When brannerite-type zinc metavanadate (C2/m, No. 12) is calculated with r2SCAN+rVV10, the calculated lowest direct bandgap is 2.54 eV. As measured, ZnV2O6 (C2/m) has a smallest direct gap of 2.6 eV (powder, diffuse reflectance).
When Lu2UO6 (Immm) is calculated with HSE06, the calculated lowest direct bandgap is 2.92 eV.
When t-lanthanum niobate is calculated with HSE06, the calculated lowest direct bandgap is 5.85 eV. Experimentally, LaNbO4 (C2/c) has an optical gap of 4.35 eV (from a fit that allows for excitons, at an unstated temperature, by diffuse reflectance, on a powder).
We ran HSE06 on Cu2ICl (P-3m1) and found that its calculated lowest direct bandgap is 2.37 eV.